Computed values

When Ba2GeTe4 in P2_1/m, #11 is calculated with PET-OMat-S (machine-learned potential), the average volume per atom is 39.6 Å³/atom. When MgTiIrIn in F-43m, #216 is calculated with PBEsol (remark: without LO-TO splitting), the maximum zone-center phonon frequency (no LO-TO splitting) is 312 1/cm. When ScGaAl2N4 in P4mm, #99 (at 2 gigapascals) is calculated with M08-HX, the computed band gap E_g is 4.68 eV. We ran DD-r2SCANH on ZnAsS3 in C2/m and found that its computed minimum direct energy gap is 3.147 eV. We ran PBEsol on lithium orthotantalate in I-42m, #121 (lattice parameters set to Li3VO4 values) and found that its ε(0) is 5.8. When P3O4Br in P4/mmm is calculated with LAK, the average volume per atom is 13.0 Å³/atom. We ran HSE06 on Ni3PtAl8 in Pm-3m and found that its computed band gap E_g is 0.00 eV. When IrPd5As in P4/mmm, #123 is calculated with MS-B86bl, the magnetic moment per atom is 0.21 μB per atom. We ran LDA on YNi2Zn in P6_3/mmc, #194 (remark: doubtful: it includes the strain energy of another functional's geometry) and found that its heat of formation is -0.40 eV per atom. We ran PET-OMat-S (machine-learned potential) on Co4As4SeS3 in R3, #146 and found that its heat of formation is -0.41 eV per atom. We ran PBEsol on NbRuMo2 in P4/mmm and found that its incompressibility is 265 GPa. When NbTiSb in P4/nmm, #129 is calculated with HSE12s, the computed band gap E_g is 0.00 eV. When Al4P3Sb in R3m, #160 (-1.2% uniaxial deformation along [0001]) is calculated with PBEsol (remark: without LO-TO splitting), the maximum zone-center phonon frequency (no LO-TO splitting) is 444 1/cm. We ran PBEsol on Hf2CoPtGe2 in P3m1, #156 (remark: without LO-TO splitting) and found that its maximum zone-center phonon frequency (no LO-TO splitting) is 241 1/cm. We ran PBEsol on MgTiTeO6 in P312, #149 and found that its softest optical mode frequency at q = 0 (negative if unstable) is 83.16 1/cm, its average high-frequency dielectric constant is 4.633, its static refractive index n(0) averaged over directions is 2.152 and its linear birefringence (e-ray index minus o-ray index) is -0.417. When TiAg in Pmma, #51 ((010) biaxial strain, ε = +2.4%) is calculated with PET-OMat-S (machine-learned potential) (remark: without LO-TO splitting), the maximum zone-center phonon frequency (no LO-TO splitting) is 184 1/cm. We ran PBEsol on KNaSn2Bi2 in P4mm, #99 and found that its average volume per atom is 36.4 Å³/atom. We ran LDA on MgGa2Te3Se in P1 (remark: doubtful: it includes the strain energy of another functional's geometry) and found that its heat of formation is -0.49 eV per atom. When TiRuAl5 in P4/mmm, #123 is calculated with PET-OMAD-S (machine-learned potential), the c44 is 73.22 GPa, the Poisson's ratio from the Hill-averaged bulk and shear moduli is 0.264, the v_L (polycrystal) is 6.816 km/s, the speed of sound (shear waves, polycrystal) is 3.861 km/s and the Debye temperature from elastic wave velocities is 508.4 K. We ran PBEsol on MoAgZn2 in P4/mmm and found that its electronic density of states near the Fermi level (within about 0.2 eV) is 0.311 states/eV per atom, its mean Fermi velocity ⟨v_F⟩ is 7.544 10⁵ m/s, its ħω_p (directional average) is 6.008 eV, its free-carrier plasma energy in the ab plane is 6.333 eV, its free-carrier plasma energy in the c direction is 5.300 eV and its ρ × λ (directional average) is 11.37 10⁻¹⁶ Ω m². We ran B3PW91 on MgCd2ZnSSe3 in Pm, #6 and found that its computed minimum direct energy gap is 2.209 eV. When HfRuPdGa in I-4m2, #119 is calculated with PET-OMat-S (machine-learned potential), the heat of formation is -0.65 eV per atom. When CaZn3Te4 in P-4m2, #115 is calculated with r2SCAN, the average electron effective mass is 0.15 m0. When Y4N2Br3Cl3 in Cm, #8 is calculated with r2SCAN+D3(BJ)-ATM, the harmonic mean of the directional hole effective masses is 2.654 m0 and the mixing energy relative to Y2NCl3 and Y2NBr3 in the C2/m structure is 0.810 meV atom⁻¹. We ran HSE06 on Fe2NiZnN in P4/mmm and found that its magnetic moment per atom is 1.07 μB per atom. When CuInSSe in I2_12_12_1, #24 (-1.5% uniaxial deformation along [001]) is calculated with HSE06, the computed band gap E_g is 1.05 eV. Experimentally, unstrained CuInSSe (alloy, I-42d) has a band gap of 1.2 eV. When TiSi3O8 in C2/m is calculated with PBEsol, the average volume per atom is 8.5 Å³/atom. We ran sX-LDA on SnSi2Ge3 in Imm2 and found that its computed band gap E_g is 0.41 eV. When K4PdPtS4 in Cm, #8 is calculated with r2SCAN, the largest normal-mode wavenumber at the simulation cell's Brillouin-zone center is 351.5 1/cm and the mixing energy relative to K2PdS2 and K2PtS2 in the Cmc21 structure is 0.019 meV atom⁻¹. We ran PBEsol on InAl7As5P3 in R3m, #160 and found that its softest optical mode frequency at q = 0 (negative if unstable) is 32.10 1/cm. When Nb2Al in Fmmm, #69 is calculated with HSE06, the computed band gap E_g is 0.00 eV. Experiment gives Nb2Al (P42/mnm) a band gap of 0 eV (a metal, no gap). When WAg5 in R32, #155 is calculated with SOGGA, the softest optical mode frequency at q = 0 (negative if unstable) is 68.60 1/cm.